MACE-MPA-0 (machine-learned potential) run on Na6SiSe [#187] finished: shear modulus (Hill average) = 8.29 GPa, Young's modulus (Hill average) = 21.40 GPa, elastic constant C11 = 31.96 GPa, elastic constant C12 = 18.65 GPa, elastic constant C13 = 5.12 GPa, elastic constant C33 = 33.45 GPa
SevenNet-l3i5 (machine-learned potential) run on TiGe2S2O4 [P1] finished: shear modulus (Hill average) = 16.70 GPa, Young's modulus (Hill average) = 41.00 GPa, Poisson's ratio (Hill average) = 0.228, longitudinal speed of sound in a polycrystal = 3.864 km/s, transverse speed of sound in a polycrystal = 2.294 km/s, elastic Debye temperature = 285.0 K
MACE-MPA-0 (machine-learned potential) run on ZrCr4N5 [#166] finished: shear modulus (Hill average) = 82.33 GPa, Young's modulus (Hill average) = 215.5 GPa, elastic constant C11 = 319.5 GPa, elastic constant C12 = 151.4 GPa, elastic constant C13 = 129.8 GPa, elastic constant C33 = 247.9 GPa
GFN1-xTB (tight binding) run on Al4P2AsSb [#160] finished: shear modulus (Hill average) = 16.78 GPa, Young's modulus (Hill average) = 46.58 GPa, elastic constant C11 = 108.3 GPa, elastic constant C12 = 60.20 GPa, elastic constant C13 = 39.94 GPa, elastic constant C33 = 127.8 GPa
rigid-ion Morse (force field) run on MgCu2ZrO4 [#187] finished: shear modulus (Hill average) = 42.84 GPa, Young's modulus (Hill average) = 116.9 GPa, elastic constant C11 = 219.8 GPa, elastic constant C12 = 181.8 GPa, elastic constant C13 = 62.96 GPa, elastic constant C33 = 248.0 GPa
PBE run on rutile-type silicon dioxide finished: shear modulus (Hill average) = 203.6 GPa, Young's modulus (Hill average) = 488.5 GPa, elastic constant C11 = 394.9 GPa, elastic constant C13 = 175.4 GPa, elastic constant C33 = 693.7 GPa; vs expt.: shear modulus 220 GPa (stishovite, 298 K, Voigt-Reuss-Hill average), Young's modulus 536.2 GPa (stishovite), C11 453 GPa (stishovite (rutile structure), 298 K), C13 204 GPa (stishovite, Brillouin scattering), C33 776 GPa (stishovite (rutile structure), 298 K)
MACE-MPA-0 (machine-learned potential) run on L12 TaRh3 [Pm-3m] finished: shear modulus (Hill average) = 151.0 GPa, Young's modulus (Hill average) = 384.6 GPa, elastic constant C11 = 442.1 GPa, elastic constant C12 = 203.2 GPa, elastic constant C44 = 176.7 GPa, Poisson's ratio (Hill average) = 0.273
PBEsol run on Pb2SnSSe2 [#71] finished: shear modulus (Hill average) = 31.33 GPa, Young's modulus (Hill average) = 79.32 GPa, Poisson's ratio (Hill average) = 0.266, longitudinal speed of sound in a polycrystal = 3.629 km/s, transverse speed of sound in a polycrystal = 2.050 km/s, elastic Debye temperature = 226.7 K
PET-OMAD-S (machine-learned potential) run on HfTa5C6 [#164] finished: shear modulus (Hill average) = 163.8 GPa, Young's modulus (Hill average) = 414.4 GPa, elastic constant C11 = 502.2 GPa, elastic constant C12 = 166.5 GPa, elastic constant C13 = 216.5 GPa, elastic constant C33 = 446.7 GPa
PET-OMat-S+D3(BJ) (machine-learned potential) run on PbSnBr6 [R3] finished: shear modulus (Hill average) = 5.74 GPa, Young's modulus (Hill average) = 14.91 GPa, elastic constant C11 = 23.03 GPa, elastic constant C12 = 11.96 GPa, elastic constant C13 = 5.91 GPa, elastic constant C33 = 19.17 GPa
PBEsol run on K2NiO2 [I4/mmm] finished: shear modulus (Hill average) = 16.01 GPa, Young's modulus (Hill average) = 41.17 GPa, elastic constant C11 = 44.64 GPa, elastic constant C12 = 21.38 GPa, elastic constant C13 = 20.15 GPa, elastic constant C33 = 85.90 GPa
PET-OMAD-S (machine-learned potential) run on hexagonal diamond elemental tin [#194] finished: shear modulus (Hill average) = 16.65 GPa, Young's modulus (Hill average) = 43.95 GPa, elastic constant C11 = 63.12 GPa, elastic constant C12 = 30.57 GPa, elastic constant C13 = 26.99 GPa, elastic constant C33 = 70.18 GPa; vs expt.: Sn (I41/amd): shear modulus 18 GPa (cast); Sn (β, I41/amd): Young's modulus 50 GPa
PET-OMAD-S (machine-learned potential) run on In3GaNAs3 [Pmm2] finished: shear modulus (Hill average) = 30.12 GPa, Young's modulus (Hill average) = 78.81 GPa, Poisson's ratio (Hill average) = 0.308, Vickers hardness (empirical estimate) = 4.549 GPa, longitudinal speed of sound in a polycrystal = 4.310 km/s, transverse speed of sound in a polycrystal = 2.270 km/s
r²SCAN+rVV10 run on rock-salt SnS [Fm-3m] finished: shear modulus (Hill average) = 33.93 GPa, Young's modulus (Hill average) = 86.03 GPa, energy relative to the Pnma structure = 84.60 meV/atom, Poisson's ratio (Hill average) = 0.268, longitudinal speed of sound in a polycrystal = 4.542 km/s, transverse speed of sound in a polycrystal = 2.558 km/s; vs expt.: SnS (Pnma): shear modulus 14.5 GPa (ultrasonic pulse echo), Young's modulus 39.6 GPa (ultrasonic pulse echo), Poisson's ratio 0.37 (ultrasonic pulse echo), longitudinal speed of sound 3715 m/s (ultrasonic pulse echo), transverse speed of sound 1701 m/s (ultrasonic pulse echo)
MACE-MPA-0 (machine-learned potential) run on WGeSi [#99] finished: shear modulus (Hill average) = 155.7 GPa, Young's modulus (Hill average) = 379.3 GPa, elastic constant C11 = 408.7 GPa, elastic constant C12 = 159.3 GPa, elastic constant C13 = 118.1 GPa, elastic constant C33 = 408.7 GPa
SevenNet-l3i5 (machine-learned potential) run on TiMoN [#156] finished: shear modulus (Hill average) = 87.89 GPa, Young's modulus (Hill average) = 238.3 GPa, elastic constant C11 = 400.0 GPa, elastic constant C12 = 184.6 GPa, elastic constant C13 = 213.4 GPa, elastic constant C33 = 472.5 GPa
MACE-MPA-0 (machine-learned potential) run on KScHf2O6 [#38] finished: shear modulus (Hill average) = 64.09 GPa, Young's modulus (Hill average) = 165.7 GPa, Poisson's ratio (Hill average) = 0.293, longitudinal speed of sound in a polycrystal = 5.872 km/s, transverse speed of sound in a polycrystal = 3.180 km/s, elastic Debye temperature = 437.6 K
LDA run on LiPbH3 [#221], using the LiBaH3 cell parameters finished: shear modulus (Hill average) = 24.41 GPa, Young's modulus (Hill average) = 56.97 GPa, elastic constant C11 = 57.58 GPa, elastic constant C12 = 13.98 GPa, elastic constant C44 = 26.32 GPa, Poisson's ratio (Hill average) = 0.167
MACE-MPA-0 (machine-learned potential) run on TiWRu2 [P4/mmm] finished: shear modulus (Hill average) = 122.4 GPa, Young's modulus (Hill average) = 320.4 GPa, elastic constant C11 = 436.9 GPa, elastic constant C12 = 145.8 GPa, elastic constant C13 = 219.5 GPa, elastic constant C33 = 496.5 GPa
PET-MAD-S 1.6 (machine-learned potential) run on Nb4WSi5 [#166] finished: shear modulus (Hill average) = 56.56 GPa, Young's modulus (Hill average) = 150.6 GPa, elastic constant C11 = 222.8 GPa, elastic constant C12 = 92.43 GPa, elastic constant C13 = 131.6 GPa, elastic constant C33 = 180.1 GPa
AM05 run on InB3P4 [#215], using the GaB3P4 cell parameters (remark: doubtful) finished: shear modulus (Hill average) = 79.26 GPa, Young's modulus (Hill average) = 205.1 GPa, elastic constant C11 = 253.6 GPa, elastic constant C12 = 121.5 GPa, elastic constant C44 = 89.50 GPa, Poisson's ratio (Hill average) = 0.293
GFN1-xTB (tight binding) run on Cu [Fm-3m] finished: shear modulus (Hill average) = 18.21 GPa, Young's modulus (Hill average) = 50.41 GPa, elastic constant C11 = 87.97 GPa, elastic constant C12 = 64.58 GPa, elastic constant C44 = 24.51 GPa, Poisson's ratio (Hill average) = 0.384; vs expt.: shear modulus 44 GPa (fcc), Young's modulus 123 GPa (approximate), C11 168.4 GPa (single crystal, 300 K), C12 121.4 GPa (fcc), C44 75.6 GPa (single crystal, 293 K, adiabatic), Poisson's ratio 0.35 (fcc, 293 K)
PET-MAD-S 1.6 (machine-learned potential) run on YIn2GaO6 [R3], on the lattice of BiIn2GaO6 finished: shear modulus (Hill average) = 64.06 GPa, Young's modulus (Hill average) = 167.9 GPa, elastic constant C11 = 271.0 GPa, elastic constant C12 = 132.6 GPa, elastic constant C13 = 87.63 GPa, elastic constant C33 = 201.4 GPa
PET-OMat-S+D3(BJ) (machine-learned potential) run on Cu2HgSiTe4 [#39] finished: shear modulus (Hill average) = 18.93 GPa, Young's modulus (Hill average) = 50.87 GPa, highest zone-centre vibration of the computed cell = 332.8 cm⁻¹, energy relative to the I-42m order = 23.18 meV/atom, Poisson's ratio (Hill average) = 0.344, longitudinal speed of sound in a polycrystal = 3.485 km/s